formula & space group & case & theory & remark & result & lab value \\
\hline
orthorhombic ordered In$_{0.2}$Ga$_{0.8}$As$_{0.4}$Sb$_{0.6}$ & Imm2, orthorhombic & - & HISS & - & volume 27.0 Å³ per atom & - \\
LaIn3 & I4/mmm & - & r2SCAN+SOC & - & density of states within about 0.2 eV of the Fermi level 0.680 states/eV per atom; mean Fermi velocity 5.864 10⁵ m/s & - \\
Ta2TiW5 & Pmm2 & - & DFT-HSE06 & - & volume 16.6 Å³ per atom & - \\
cubic ScNiAs & F$\bar{4}$3m, cubic & - & DFT-HSE06 & - & calculated band gap 0.72 eV & - \\
hexagonal Ba$_2$Ga$_3$Si & P6/mmm, hexagonal & ε$_{biax}$ = -2% in the (11$\bar{2}$0) plane & rSCAN & - & density of states within about 0.4 eV of the Fermi level 0.438 states/eV per atom & - \\
trigonal ordered In$_{0.25}$Ga$_{0.75}$P$_{0.75}$Sb$_{0.25}$ & P3m1, trigonal & - & DFT-HSE06 & - & bulk modulus 71 GPa & - \\
orthorhombic ordered Sn$_{0.5}$Si$_{0.5}$O$_2$ & Cmmm, orthorhombic & - & G0W0+BSE & - & refractive index at 589 nm with excitons 1.892 & - \\
cubic SrCaAuSb & F$\bar{4}$3m, cubic & cell parameters taken from SrCaAuBi & BEEF-vdW & - & calculated band gap 0.53 eV & - \\
orthorhombic SiO$_2$ & C222$_1$, orthorhombic & strained +3.6% in shear between [100] and [010] & DFT (LDA) & - & calculated smallest direct gap 5.498 eV & unstrained SiO2 (P42/mnm): optical gap = 8.75 eV (single crystal, 290 K, optical absorption threshold) \\
HfSiO4 & P63mc & - & MACE-MPA-0 (machine-learned potential) & - & formation energy -3.19 eV per atom & HfSiO4 (hafnon (zircon structure), I41/amd): formation enthalpy = -2050.6 kJ/mol (298 K, drop solution calorimetry) \\
Cd2Hg2ZnSe5 & Cm & +0.75% biaxial strain in the (001) plane & DFT-r2SCAN & without LO-TO splitting & highest zone-center phonon frequency 204 cm⁻¹ & - \\
sylvanite AuAgTe$_4$ & - & - & DFT-r2SCAN & - & lattice constant a 9.005 Å; lattice constant b 4.605 Å; lattice constant c 10.24 Å; density 7.681 g/cm³; mean distance to the nearest neighbour 2.710 Å; β of the conventional cell 123.9 ° & b = 4.478 Å (X-ray structure refinement, on the paper's own axes), density = 8.16 g/cm³ (sylvanite) \\
rhombohedral ordered In$_{0.8}$Al$_{0.2}$P$_{0.2}$As$_{0.8}$ & R3m, rhombohedral & -3% axial strain in the [11$\bar{2}$0] direction & DFT-r2SCAN & without LO-TO splitting & highest zone-center phonon frequency 365 cm⁻¹ & - \\
orthorhombic CsHO & Cmc2$_1$, orthorhombic & (001) biaxial strain, ε$_∥$ = +3%, ε$_⊥$ = 0 & GW (G0W0 from PBE) & - & calculated band gap 5.72 eV & - \\
normal spinel MgAl$_2$O$_4$ & - & +0.8% axial strain in the [110] direction & DFT-r2SCAN & - & lowest optical phonon at the zone centre (negative if imaginary) 268.2 cm⁻¹; mean lattice thermal conductivity at 300 K 36.56 W/(m K); mean lattice thermal conductivity at 300 K with a single isotope of each element 37.02 W/(m K) & unstrained MgAl2O4 (spinel, Fd-3m): thermal conductivity = 14.6 W/(m K) (300 K) \\
hexagonal Mn$_2$N & P6$_3$/mmc, hexagonal & external pressure of 2 GPa & DFT (LDA) & - & lowest optical phonon at the zone centre (negative if imaginary) 175.3 cm⁻¹ & - \\
tetragonal Sr$_2$CuO$_4$ & I4/mmm, tetragonal & external pressure of 4 GPa & DFT-HSE06 & without LO-TO splitting & highest zone-center phonon frequency 576 cm⁻¹ & - \\
thortveitite-type In$_2$Ge$_2$O$_7$ & C2/m, monoclinic & - & MS1 & - & volume 13.1 Å³ per atom & volume = 12.73 Å³/atom (300 K, diffraction) \\
orthorhombic VWAuPt & Pmmm, orthorhombic & cell parameters taken from VWRhPt & DFT-PBEsol & without LO-TO splitting & highest zone-center phonon frequency 257 cm⁻¹ & - \\
orthorhombic BaIBr & Pnma, orthorhombic & - & r2SCAN+D3(BJ) & - & mean electronic relative permittivity 3.788; long-wavelength refractive index (mean over directions) 1.946 & - \\
tetragonal Sr$_4$As$_2$O & I4mm, tetragonal & - & DFT-PBEsol & - & lowest optical phonon at the zone centre (negative if imaginary) 34.71 cm⁻¹ & - \\
orthorhombic Sn$_3$Si$_2$Ge & Imm2, orthorhombic & ε$_{biax}$ = -0.5% in the (001) plane & DFT-PBEsol & without LO-TO splitting & highest zone-center phonon frequency 382 cm⁻¹ & - \\
tetragonal ordered In$_{0.5}$Ga$_{0.5}$N & P$\bar{4}$m2, tetragonal & ε$_{biax}$ = -2% in the (100) plane & DFT-PBEsol & - & energy relative to the unstrained cell 10.69 meV/atom; mean in-plane stress, positive in tension -6.399 GPa & - \\
Ti3MoSi2 & P-3m1 & on the lattice of Ti3MoAl2 & rev-vdW-DF2 & - & density of states within about 0.2 eV of the Fermi level 0.808 states/eV per atom & - \\